Simulation summary

SiGe in P-6m2, Al substituting for Si, under +0.8% of biaxial strain in the (0001) plane, 4.17% Al by DFT-r2SCAN → cell length a 3.938 angstrom, c-axis length 6.456 angstrom, average distance from the impurity site to the 4 nearest atoms 2.449 angstrom, volume change per atom 0.212 %
PbSn3O4 in Amm2, nanosheet, 1L by DFT (LDA) → cleaving energy 0.5 J/m²
Na3Cl2I in P-3m1, neutral Na vacancy (next to 6 Cl), simulation box of 24 atoms by DFT-PBE (remark: doubtful: the moment doesn't fit the electron count, so bands are partly filled on this k-mesh) → net μ_spin per cell 0.554 μB, largest single-site spin moment (m_max) 0.097 μB
Zr2CoNiSi4 in Pm by DFT-PBE → density of states N(E) averaged over approximately E_F ± 0.4 eV 0.400 states/eV per atom
LaCu2Ge2 in I4/mmm, substitutional Ru impurity at the Cu site, substitution level 1/10 by PET-OMat-S (machine-learned potential) → ΔE_sub 0.2 eV
ordered Ge0.5Si0.5O2 in Cmmm, (0 1 0) facet, 12.3 Å thick by DFT-PBE (remark: doubtful: it includes the strain energy of another functional's geometry) → specific surface energy 0.9 J/m²
HfTa2C3 in Immm, (010) surface, 4.5 Å film by DFT-r2SCAN → vacuum work function 3.0 eV
NbWS2Se2 in P-6m2, Sb substituting for Se, 1 in 8 by PBE+D3(BJ) → ΔE_sub 2.0 eV
α-MoCl3 in C2/m, nanosheet, 1L by HSE06@PBE (remark: doubtful: the step to a band edge, which was taken from another method's bands, may not hold here) → ionisation energy 5.9 eV
WSSe in R3m, nanosheet, 3 monolayers by PBE+D3(BJ) → mean nearest-neighbour (NN) spacing 2.454 angstrom, out-of-plane distance between the outermost atoms 15.71 angstrom, average spacing between neighboring layers 6.222 angstrom
ordered Zr0.5Ti0.5SiO4 in P-4m2 by DFT-PBEsol → highest Γ-point phonon frequency of the simulation cell 1130 cm^-1, energy of mixing ΔE_mix (reference states: TiSiO4 and ZrSiO4, both in space group F-43m) 4.440 meV per atom
hcp Mg in P63/mmc by DFT-PBE → cell length a 3.189 angstrom, c-axis length 5.209 angstrom, mass per unit volume 1.759 g/cm³, mean nearest-neighbour (NN) spacing 3.189 angstrom, mean Mg–neighbor distance (12 nearest neighbors) 3.190 angstrom; vs observed: a = 3.209, c = 5.211 Å (hcp, powder, 300 K, X-ray diffraction), density 1.738 g/cm³ (at STP)
LiBC5 in Amm2, neutral B-on-C antisite (site 1 of 3), 28-atom simulation cell, with respect to the elemental phases by SevenNet-0 (machine-learned potential) → E_f 0.0 eV
Fe2B in I4/mcm by WC → density of states N(E) averaged over approximately E_F ± 0.4 eV 0.757 states/eV per atom, spin polarization P close to the Fermi level -17.61 %, largest single-site spin moment (m_max) 1.874 μB; vs observed: ordered moment 1.9 μB (tetragonal CuAl2-type, for Fe)
In6Se5S in P1, neutral interstitial Li atom, 36-atom simulation cell, with respect to the elemental phases by r2SCAN+D3(BJ) (remark: doubtful) → E_f -0.6 eV
zinc-blende GaSb in F-43m, (110) surface, 17.6 Å film by PW91 → ionisation energy 4.4 eV; vs observed: ionisation energy 4.79 eV (single crystal, (110) face, 1x1 surface)
MnZn3 in P63/mmc, (0001) facet, 4.3 Å thick by DFT-PBE → largest single-site spin moment (m_max) 3.448 μB
LuAl3 in P63/mmc by MACE-MPA-0 (machine-learned potential) → V/N 19 Å3/atom
Ti2BC in P21/m by DFT-PBEsol → shortest interatomic distance 1.792 angstrom
TiO2 in P3121, substitutional P impurity at the O site, substitution level 1/18 by DFT (LDA) (remark: doubtful: it includes the strain energy of another functional's geometry) → ΔE_sub 6.4 eV
ordered GaTe0.5Se0.5 in P-3m1, nanosheet, 3 monolayers by PBEsol+D3 (remark: doubtful) → electron affinity χ 4.0 eV
W3Ni in Pm-3m, (111) surface, 6.7 Å film by optB88-vdW → vacuum work function 5.2 eV
ZrTaN2 in C2/m by PET-MAD-S 1.6 (machine-learned potential) → bulk elastic modulus 236 GPa
MoTe2, substitutional As impurity at the Te site in a sheet, As doping level: 12.5% by DFT-r2SCAN (remark: doubtful) → ionisation energy 5.3 eV